First-principles data

Within DFT (r2SCAN), a Co$_\text{Fe}$ center in fcc elemental iron (space group Fm$\bar{3}$m, #225) (3.7% Co doping) (remark: doubtful: differences from other cells or methods may come from unequal k-meshes, smearings or other settings) is found to have a cell parameter a of 3.647 Å and a per-atom volume change ΔV/V$_0$ of -0.072 %.
Within DFT (LDA), a Sc$_\text{Y}^{×}$ center (site 2 of 2) in N$_7$Sc$_4$Y$_3$ (space group R$\bar{3}$m, #166) (42-site supercell) is found to have a computed energy gap between occupied and unoccupied states of 0.000 eV.
Within hybrid DFT (HSE06), the (100) surface of In4AlSb5 (space group I-4m2) (9.1 Å film) is found to have a computed energy gap of 1.30 eV.
In$_3$La$_2$S$_5$SeY (space group Cm, #8) was studied in DFT (r2SCAN), where its volume per atom equals 28.4 Å3/atom.
Within hybrid DFT (HSE06), a Si$_\text{C}$ center in CN$_2$NbZr$_2$ (space group P$\bar{3}$m1, #164) (11.1% Si doping) is found to have a DOS within ~0.4 eV of E$_F$ of 0.259 states/eV per atom.
Within HSE12, the (100) surface of CN$_2$O$_3$Ti$_6$ (space group C2/m, #12) (d$_{slab}$ = 12.8 Å) (remark: doubtful: it includes the strain energy of another functional's geometry) is found to have a specific surface energy of 1.51 J m-2.
The (100) surface of V2Al3 (space group P4/m) (9.0 Å film) was studied in HISS, where its DOS within ~0.2 eV of E$_F$ equals 0.359 states/eV per atom.
Within DFT-PBEsol, CaCoOS (space group Cmc2$_1$, #36) is found to have a largest on-site spin moment of 1.812 Bohr magnetons. Experiment gives CaCoOS (P63mc) an ordered moment of 2.72 μB (for Co, 8 K, neutron powder diffraction).